[rev-vdW-DF2] germanium telluride, free-standing 2D crystal (remark: doubtful): average electron effective mass = 0.11 m0
[r2SCAN meta-GGA] YGaN₂ (R3̄m) (remark: without LO-TO splitting): highest optical phonon frequency at Γ = 605 1/cm
[GLLB-SC] Mg₂ZnO₃ (I4/mmm): calculated band-gap energy = 4.51 eV
[DFT (PBE)] ordered Ba₀.₅Sr₀.₅NbO₃ (P4/mmm) (remark: doubtful: it includes the strain energy of another functional's geometry): enthalpy of formation = -2.81 eV atom⁻¹
[MACE-MPA-0 (machine-learned potential)] Pb₂SbVO₆ (Amm2), +2% uniaxial strain along [010]: E_strain = 3.068 meV atom⁻¹, uniaxial stress (tension positive) = 3.579 GPa
[DFT (PBEsol)] Zr₄CN₃ (R3̄m): calculated band-gap energy = 0.00 eV
[GFN1-xTB (tight binding)] ordered InP₀.₂As₀.₈ (I4̄m2), +1.5% uniaxial strain along [110]: mean atomic volume = 27.8 Å^3/atom
[DFT (PBEsol)] Fe₂PtCo (Pmmm): average DOS within approximately ±0.2 eV of the Fermi level = 1.017 states/eV per atom, average Fermi velocity = 3.099 10⁵ m/s, spin polarization near the Fermi level = -58.92 %, largest on-site spin moment = 2.688 Bohr magnetons
[PET-OMat-S (machine-learned potential)] ordered Mg₀.₅Zn₀.₅O (P4/mmm), -2.25% biaxial strain in the (100) plane: E_strain = 10.55 meV atom⁻¹, mean biaxial stress (tension positive) = -7.760 GPa
[PET-OMat-S (machine-learned potential)] B2 AlRu (Pm3̄m): G_VRH = 95.86 GPa, VRH-averaged elastic modulus E = 247.1 GPa, stiffness matrix element C11 = 282.3 GPa, stiffness matrix element C12 = 151.2 GPa, stiffness matrix element C44 = 123.6 GPa, νH = 0.289; vs expt.: shear modulus = 106 GPa (polycrystal, experimental column of Table 8), Young's modulus = 267 GPa (B2), Poisson's ratio = 0.28 (polycrystal, experimental column of Table 8)
[DFT (PBE)] orthorhombic tridymite (silica) (C222₁), -2.4% biaxial strain in the (001) plane: E_strain = 4.376 meV atom⁻¹, mean biaxial stress (tension positive) = -1.646 GPa
[DFT (PBEsol)] ordered GeS₀.₅Se₀.₅ (C2/m): unit-cell parameter a = 12.78 Å, lattice parameter b = 3.852 Å, unit cell dimension c = 6.666 Å, theoretical density = 5.268 g/cm^3, mean nearest-neighbour distance = 2.704 Å, lattice parameter β (conventional cell) = 99.95 degrees
[DFT (PBEsol)] HfZr₂N₃ (Cm), +1.2% uniaxial strain along [001]: average DOS within approximately ±0.4 eV of the Fermi level = 0.256 states/eV per atom, E_strain = 1.797 meV atom⁻¹, uniaxial stress (tension positive) = 4.132 GPa
[SCAN] ordered MgS₀.₅Te₀.₅ (P3m1): calculated band-gap energy = 2.03 eV
[SevenNet-l3i5 (machine-learned potential)] Sr2HfTiO6 (Pmm2): mean atomic volume = 13.4 Å^3/atom
[r2SCAN meta-GGA] wurtzite aluminum nitride, on the lattice of WN: calculated band-gap energy = 1.52 eV; vs expt.: unstrained AlN (P63mc): band gap = 6.1 eV (direct)
[DFT-LDA] germanium monoxide (Cmce) (remark: doubtful: it includes the strain energy of another functional's geometry): enthalpy of formation = -1.24 eV atom⁻¹; vs expt.: GeO (phase not stated): formation enthalpy = -261.9 kJ/mol, or -1.357 eV/atom (298.15 K, brown form)
[DFT (PBEsol)] Sr₂HfRuO₆ (P4/mcc) (remark: doubtful: it includes the strain energy of another functional's geometry): total energy with respect to the I4/m-ordered phase = 17.41 meV atom⁻¹
[DFT (PBEsol)] ordered PtNiGe₀.₅Si₁.₅ (Pm), -1% uniaxial strain along [100]: maximum first-shell bond length around platinum = 2.862 Å, mean lateral strain ε_lat = 0.360 %
[SevenNet-0 (machine-learned potential)] sodium lanthanum titanate (I4̄2m) (remark: without LO-TO splitting): highest optical phonon frequency at Γ = 779 1/cm
[DFT (PBEsol)] CsCl-type lithium auride (Pm3̄m) (remark: doubtful): mean atomic volume = 14.3 Å^3/atom
[DFT (PBE)] ordered Ge₀.₁₂₅Si₀.₈₇₅C (P3m1): average electron effective mass = 0.35 m0
[DFT (PBEsol)] K₂AuAs (Cmcm), -2% biaxial strain in the (001) plane (remark: doubtful): ε∞ (isotropic average) = 7.432, orientationally averaged refractive index in the long-wavelength limit = 2.726
[PBE+D3(BJ)] WMoS2Te2 (P-6m2): G_VRH = 42.15 GPa, VRH-averaged elastic modulus E = 101.8 GPa, stiffness matrix element C11 = 179.3 GPa, stiffness matrix element C12 = 54.50 GPa, stiffness matrix element C13 = 13.40 GPa, stiffness matrix element C33 = 70.34 GPa
[AM05] L12 LaPb₃ (Pm3̄m): wavenumber of the lowest-lying optical phonon at the Brillouin zone centre (negative if imaginary) = 55.20 1/cm
[PET-OMAD-S (machine-learned potential)] GeTaVS6, sheet, +3% uniaxial strain in its plane, at right angles to a shortest lattice vector: E_strain = 0.010 meV atom⁻¹, uniaxial membrane stress (negative in compression) = 1.107 N/m
[DFT (PBEsol)] BAlSb2 (R3m): wavenumber of the lowest-lying optical phonon at the Brillouin zone centre (negative if imaginary) = 55.08 1/cm
[r2SCAN meta-GGA] tungsten trisulfide (P6/mmm): average DOS within approximately ±0.4 eV of the Fermi level = 0.483 states/eV per atom
[HSEsol] MgSn₂TeO₆ (Fm3̄m): calculated lowest direct band-gap energy E_dir = 3.179 eV
[PBE+D3(BJ)] ReWS2Se2 (P-6m2), +2% uniaxial strain along [1-100]: mean atomic volume = 18.3 Å^3/atom
[revPBE] SnSi₂Ge₃ (I4̄m2): total energy with respect to the C222-ordered phase = 2.108 meV atom⁻¹
[DFT (PBE)] Fe3Al4Sn6 (P63/mmc): unit-cell parameter a = 8.186 Å, unit cell dimension c = 8.410 Å